MnFeCo2Ni4 (Pmm2), +0.5% biaxial strain in the (010) plane; DFT (PBE); net moment: 1.4 μB/atom
NiSe (F-43m, #216), with the lattice vectors of CuSe; DFT (PBEsol); elastic constant C44: 20.82 GPa; largest spin moment on one atom: 0.000 μB; Poisson's ratio (Hill average): 0.380; longitudinal speed of sound in a polycrystal: 3.884 km/s; transverse speed of sound in a polycrystal: 1.707 km/s; elastic Debye temperature: 212.0 K
Ir3Co3Al2 (P-6m2, #187); DFT (PBEsol); volume: 13 Å³/atom
Au4In (P-6m2, #187); PET-OMat-S (machine-learned potential) (remark: doubtful: it relaxed to a cell whose proportions differ from the given one's by over 8%); elastic constant C11: 88.79 GPa; elastic constant C12: 90.70 GPa; elastic constant C13: 101.9 GPa; elastic constant C33: 175.5 GPa; elastic constant C44: 23.10 GPa
Ba2TiPbO6 (Amm2, #38), under biaxial strain of +1.5% in the (001) plane; DFT (r2SCAN); volume: 15 Å³/atom
MgZnO2 (R-3m), +1.5% biaxial strain in the (0001) plane, other dimensions held; DFT (PBE); mean distance to the nearest neighbour: 2.158 Å; shortest distance from Mg to its first shell of neighbours: 2.147 Å; longest distance from Mg to its first shell of neighbours: 2.147 Å
Li2MnCl4 (Fmmm, #69), under biaxial strain of -1.5% in the (001) plane; DFT (PBEsol) (remark: doubtful); hole mass (harmonic mean over directions): 3.545 m_e
Hf2ZrSe6 (P-3m1, #164), under biaxial strain of -3% in the (0001) plane; PBE+D3(BJ); strain normal to the (0001) plane: 1.158 %
ordered SrTi0.5Hf0.5O3 (I4/m, #87); SevenNet-l3i5 (machine-learned potential); lowest optical phonon at the zone centre (negative if imaginary): -42.56 cm⁻¹
ordered Ga0.5Al0.5P0.5Sb0.5 (Pmm2, #25); DFT (LDA); calculated smallest direct gap: 0.404 eV
BaTiO3 (Amm2); rigid-ion Morse (force field) (remark: doubtful); volume: 13 Å³/atom; vs experimental value: volume 12.85 Å³/atom (diffraction)
Co6PtNi (P-6m2, #187), +2% [11-20] uniaxial strain, lateral dimensions fixed; DFT (PBEsol); density of states within about 0.2 eV of the Fermi level: 0.707 states/eV per atom; spin polarisation near the Fermi level: -51.62 %; largest spin moment on one atom: 1.711 μB; uniaxial stress, positive in tension: 6.816 GPa
Pt4GeSi3 (Pm), -1% uniaxial strain along [100]; DFT (PBEsol); calculated band gap: 0.0 eV
AgFeO2 (Cmcm, #63); PBE+U; net moment: 0.0 μB/atom
V3AsO7 (R3m, #160); DFT (r2SCAN); largest spin moment on one atom: 1.910 μB
PbCaTiSnO6 (I-4); revPBE; mean electron mass: 0.58 m_e
WNbMo2 (P2/m, #10); SevenNet-l3i5 (machine-learned potential); volume: 17 Å³/atom
cinnabar HgTe; HSE06@PBE; calculated band gap: 1.1 eV; vs experimental value: HgTe (zincblende, F-43m): band gap 0.0 eV (298 K, zero-gap, direct)
ZnIn2Se4 (I-4), -2% biaxial strain in the (001) plane; DFT (PBEsol); calculated smallest direct gap: 0.829 eV; vs experimental value: unstrained ZnIn2Se4 (thiogallate, I-4): smallest direct gap 1.82 eV (300 K, optical)
α-B (R-3m), +1.2% shear strain between [1-100] and [0001]; DFT (PBE); calculated band gap: 1.4 eV; vs experimental value: unstrained B (phase not stated): band gap 1.6 eV
melilite-type Ba2CoSi2O7, applied [110]–[001] shear of +4.5%; DFT (PBEsol); net moment: 0.2 μB/atom
ordered NbW0.5Mo0.5S4 (Pmm2, #25); DFT (LDA) (remark: doubtful: it includes the strain energy of another functional's geometry); energy of formation: -1.1 eV/atom
ordered Ga0.5Al0.5P0.875As0.125 (P3m1, #156), -0.5% strain applied along the [0001] axis; PBE+D3(BJ); calculated smallest direct gap: 1.288 eV
HfZr4N5 (I4/m), +3.6% biaxial strain in the (100) plane; MACE-MPA-0 (machine-learned potential); energy relative to the unstrained cell: 43.74 meV/atom; mean in-plane stress, positive in tension: 14.87 GPa